| Formula | Space group | Case | Theory | Remark | Result | measured |
|---|---|---|---|---|---|---|
| alpha-cristobalite SiO2(001) slab | P41212 | 8.8 Å thin film | DFT (PBE) | - | mean NN distance 1.596 angstrom; film thickness measured between the outermost atomic centers 8.123 angstrom; min. internuclear distance 1.527 angstrom | - |
| tetragonal iron chloride FeCl2(100) slab | P42/mnm | 14.8 Å thin film | DFT (PBE) | not the ground state | theoretical band-gap energy 0.00 eV | - |
| monoclinic Ge5STe4(010) slab | Cm | 8.3 Å thin film | DFT (LDA) | - | ionization potential (IP) 5.06 eV | - |
| W3Mo2 intermetallic | - | (100) surface slab, approximately 13 Å thick, {211} in cubic notation, with ruthenium replacing the outermost tungsten | WC | - | electronic DOS in a window of about ±0.2 eV centered on the Fermi energy 0.915 states/eV per atom | - |
| monoclinic InGaAlBP4 | Cm | - | DFT (r2SCAN) | - | theoretical band-gap energy 0.74 eV | - |
| Ge-IV | - | - | DFT (PBEsol) | - | volume 21.0 Å^3/atom | Ge (Fd-3m): volume = 22.63 Å³/atom (diffraction) |
| FePtGeSi | P21 | (100) surface, 14.2 Å film | DFT (PBEsol) | doubtful | work function Φ 4.71 eV | - |
| TaNbCN | P3m1 | - | PET-OMat-S (machine-learned potential) | - | bulk modulus K 302 GPa | - |